revPBE+D3(BJ) run on AlB3N4 [Imm2] finished: computed energy gap = 2.4 eV
rSCAN run on ordered W0.5Mo1.5N [Imm2] finished: computed energy gap = 0.0 eV
GLLB-SC run on CdZnS2 [P63mc], +2% biaxial strain in the (10-10) plane finished: computed energy gap = 2.4 eV
HSE06 run on ordered Zr0.5Ti0.5S2 [P-3m1], +3% biaxial (0001) strain at constant perpendicular cell length (remark: doubtful: the step to a band edge, which was taken from another method's bands, may not hold here) finished: computed energy gap = 1.0 eV
r2SCAN run on PbGe2S3 [Immm] (remark: doubtful: the gap is so narrow that the bands may be crossed or inverted) finished: computed energy gap = 0.1 eV
PBEsol run on WGePbO6 [P2], at 1 GPa finished: computed energy gap = 3.3 eV
PBE+D3(BJ) run on WTaS2Se2 [P-6m2], under uniaxial strain of -0.8% in the [11-20] direction finished: computed energy gap = 0.0 eV
LDA run on La3Sc2InN6 [P3m1] finished: computed energy gap = 0.5 eV
PBE run on Al3Ta3N8 [P-6] finished: computed energy gap = 0.7 eV
HSE06@PBE run on dolomite-type MgCdC2O6 [R-3], -1.5% biaxial strain in the (0001) plane, other dimensions held finished: computed energy gap = 5.6 eV
r2SCAN run on lanthanum yttrium aluminum oxide (LaYAl2O6) [R32], under uniaxial strain of -1% in the [0001] direction finished: computed energy gap = 5.0 eV
GLLB-SC run on cadmium aluminum gallium telluride (CdAlGaTe4) [I-4] finished: computed energy gap = 2.1 eV
PBE run on silver nickel oxide (Ag2NiO2) [R-3m] finished: computed energy gap = 0.0 eV; vs measured: Ag2NiO2 (C2/m): band gap 0 eV (a metal, no gap)
r2SCAN run on CsGeI3 [R3m] finished: computed energy gap = 1.1 eV; vs measured: band gap 1.6 eV
r2SCAN+rVV10 run on NbWS2Te2 [P-6m2] finished: computed energy gap = 0.0 eV
rev-vdW-DF2+U run on copper indium gallium oxide (Cu2InGaO4) [P-3m1] finished: computed energy gap = 0.6 eV
HSE06@PBE run on Zn3HgTe4 [Amm2], Ima2 order finished: computed energy gap = 1.4 eV
HSE06@PBE run on aluminum sulfide (Al2S3) [R-3c] finished: computed energy gap = 3.4 eV; vs measured: Al2S3 (α, P61): band gap 4.1 eV (300 K)
HSE06@PBE run on anti-K2NiF4-type Sr4P2O, ε_biax = +3% in the (001) plane finished: computed energy gap = 1.9 eV
PBEsol+D3 run on ordered ZnTe0.25Se0.75 [P-43m], under an applied pressure of 8 GPa finished: computed energy gap = 1.2 eV
PBE+D3 run on ordered CdSe0.5Te0.5 [P3m1], ε_biax = -0.8% in the (0001) plane finished: computed energy gap = 0.2 eV
r2SCAN run on Y3GeN3O2 [Fmm2], on the lattice of La3GeN3O2 (remark: doubtful: a control may not isolate what it is meant to, or may not be quite as described) finished: computed energy gap = 3.0 eV
r2SCAN run on Nb2CuAl [Pmmm], +0.5% biaxial strain in the (001) plane finished: computed energy gap = 0.0 eV
rVV10 run on Al4InP3As2 [R3m], ε_biax = +2.4% in the (0001) plane finished: computed energy gap = 1.4 eV
SCAN run on Ba3HfTi2O9 [Amm2], -2.4% uniaxial strain along [001] finished: computed energy gap = 2.8 eV
PBEsol run on Co-Pt-Ag-Al compound CoPtAgAl [F-43m] finished: computed energy gap = 0.0 eV
PBE0@PBE run on Cd6Se5Te [R3] finished: computed energy gap = 2.1 eV
HSE06@PBE run on ZrSi3O8 [P-4m2], ε_biax = +3% in the (001) plane finished: computed energy gap = 6.5 eV
PBEsol run on Ag3AuIn4N4I4 [C2], -1.2% uniaxial strain along [010] (remark: doubtful: so small a gap may close between the k-points) finished: computed energy gap = 0.0 eV
PBE+D3(BJ) run on Bi2Sb2S3Se3 [R3m] finished: computed energy gap = 0.3 eV
HSE06@PBE run on galena (PbS) [Fm-3m] finished: computed energy gap = 0.9 eV; vs measured: band gap 0.42 eV (NaCl type)
PBEsol run on Ge2BiSbTe5 [P1], P1-ordered, unlike-pair fraction 44% (remark: doubtful: the gap is so narrow that the bands may be crossed or inverted) finished: computed energy gap = 0.1 eV